TiOCl (Pmmn) by rVV10 → enthalpy of formation -2.51 eV/atom; vs measured: formation enthalpy = -180 kcal/mol (298 K)
Ba6SbB3S12 (P21/c) by HSE06, corrected for spin-orbit coupling → enthalpy of formation -1.55 eV/atom
A15 V₃Ga (Pm3̄n) by r²SCAN+D3 → enthalpy of formation -0.25 eV/atom
c-Zr3N4 (I-43d) by OFR2 → enthalpy of formation -1.75 eV/atom
Fe₃Al₂Si₄ (Cmcm) by r²SCAN0 → enthalpy of formation 0.09 eV/atom
C-type Sc₂O₃ by r²SCAN+D3 → enthalpy of formation -3.90 eV/atom; vs measured: formation enthalpy = -1908.6 kJ/mol (Mn2O3 type, 298 K)
Ti2SnC MAX phase (P63/mmc) by optB88-vdW → enthalpy of formation -0.77 eV/atom
Na2IrO3 (C2/m) by LAK → enthalpy of formation -1.48 eV/atom
tetragonal CeC2 (I4/mmm) by vdW-DF2 → enthalpy of formation -0.40 eV/atom; vs measured: formation enthalpy = -97.1 kJ/mol (tetragonal, 298 K)
CsGeB3O7 (Pna21) by HSEsol → enthalpy of formation -2.39 eV/atom
KZn4(BO3)3 (P2/c) by optB88-vdW → enthalpy of formation -2.13 eV/atom
scheelite ZrGeO₄ by vdW-DF3-opt2 → enthalpy of formation -2.76 eV/atom
ErAu₂ (I4/mmm) by PBEsol → enthalpy of formation -0.91 eV/atom
tetragonal Fe₂B (I4/mcm) by PBE0 → enthalpy of formation -0.16 eV/atom; vs measured: formation enthalpy = -71 kJ/mol, or -0.245 eV/atom
RhSi (P2₁/c) by AM05 → enthalpy of formation -0.93 eV/atom; vs measured: RhSi (P213): formation enthalpy = -122.17 kJ/mol
paratellurite (TeO₂) by rev-vdW-DF2 → enthalpy of formation -1.11 eV/atom; vs measured: formation enthalpy = -1.121 eV/atom (291 K)
2H-MoSe₂ (P6₃/mmc) by HSE06 → enthalpy of formation -0.76 eV/atom; vs measured: formation enthalpy = -234.2 kJ/mol, or -0.8091 eV/atom (powder, 298.15 K, fluorine-combustion calorimetry)
ZnSeO3 (Pbca) by PBE+D3 → enthalpy of formation -1.09 eV/atom; vs measured: ZnSeO3 (α): formation enthalpy = -636.8 kJ/mol (298 K, approximate, derived from dissolution enthalpy, acid solution calorimetry)
Heusler-type Mn₃Si by AM05 → enthalpy of formation -0.41 eV/atom; vs measured: formation enthalpy = -110.5 kJ/mol (cubic, 298 K)
RbBO₂ (R3̄c) by RPBE → enthalpy of formation -2.16 eV/atom; vs measured: formation enthalpy = -232 kcal/mol (298 K)
CsBiGeS₄ (P2₁/c) by vdW-DF-cx → enthalpy of formation -0.72 eV/atom
lacunar spinel GaV₄Se₈ (F4̄3m) by HSE06+D3 → enthalpy of formation -1.00 eV/atom
KInSe₂ (C2/c) by vdW-DF-cx → enthalpy of formation -0.89 eV/atom
HfAu₃ (Pmmn) by optB88-vdW → enthalpy of formation -0.50 eV/atom
VMoO₅ (P4/n) by vdW-DF-cx → enthalpy of formation -2.17 eV/atom
KB₆ (Pm3̄m) by BLYP → enthalpy of formation -0.12 eV/atom
CsMnBr₃ (P6₃/mmc) by BEEF-vdW → enthalpy of formation -1.38 eV/atom
CsCdInTe₃ (C2/c) by vdW-DF3-opt2 → enthalpy of formation -0.61 eV/atom
La₃Ni (Pnma) by PET-OMat (a learned potential that was trained on PBE), at its own relaxed structure and not DFT's → enthalpy of formation -0.19 eV/atom; vs measured: formation enthalpy = -52.1 kJ/mol
Na₅Al₃F₁₄ (P4/mnc) by LAK → enthalpy of formation -3.60 eV/atom; vs measured: formation enthalpy = -7580 kJ/mol (298 K, thermochemical tables)
ferroelectric LiNbO3 (R3c) by LAK → enthalpy of formation -2.85 eV/atom; vs measured: formation enthalpy = -1338 kJ/mol
SeCl4 (C2/c) by revPBE (remark: it relaxed far from the starting structure) → enthalpy of formation -0.32 eV/atom; vs measured: formation enthalpy = -188.7 kJ/mol (298 K)